Computed values

* RuMgLaBaO<sub>6</sub> (space group R3): HSE06 calculated direct band gap 2.52 eV
* AlSiP (space group R3m): HSE06 calculated direct band gap 2.58 eV
* HoICl<sub>2</sub> (space group C2/m): HSE06 (remark: 4f levels left out) calculated direct band gap 4.67 eV
* AgCd2AlS4 (space group Pmn21): HSE06 calculated direct band gap 2.65 eV
* lithium borocarbide (LiBC) (space group P6<sub>3</sub>/mmc): HSE06 calculated direct band gap 1.95 eV
* Mg<sub>3</sub>SeS<sub>2</sub> (space group P-3m1): HSE06 calculated direct band gap 3.83 eV
* Zn<sub>2</sub>SrP<sub>2</sub> (space group P-3m1): HSE06 calculated direct band gap 1.79 eV [experiment: smallest direct gap 1.89 eV (powder, diffuse reflectance)]
* Ca<sub>3</sub>SrO<sub>4</sub> (space group Pm-3m): HSE06 calculated direct band gap 5.02 eV
* SnZrO<sub>4</sub> (space group P2/c): HSE06 calculated direct band gap 5.41 eV
* GeI2Cl2 (space group C2/c): HSE06 calculated direct band gap 3.62 eV, calculated E<sub>g</sub>^SOC 3.32 eV
* C<sub>6</sub>H<sub>8</sub>O<sub>2</sub>N<sub>3</sub>Cl (space group P2<sub>1</sub>/c): r²SCAN+D4 calculated direct band gap 2.64 eV
* GaInMgO<sub>4</sub> (space group Imma): HSE06 calculated direct band gap 3.56 eV
* MnNa<sub>2</sub>O<sub>3</sub> (space group C2/m): HSE06 calculated direct band gap 3.90 eV
* CuCrTeO6 (space group Pnn2): HSE06 calculated direct band gap 1.04 eV
* Zn<sub>2</sub>Li<sub>3</sub>SbO<sub>6</sub> (space group C2/m): HSE06 calculated direct band gap 4.71 eV, calculated E<sub>g</sub>^SOC 4.55 eV
* silicon monoselenide (SiSe) (space group Cmc2<sub>1</sub>): HSE06 calculated direct band gap 1.13 eV, calculated E<sub>g</sub>^SOC 1.01 eV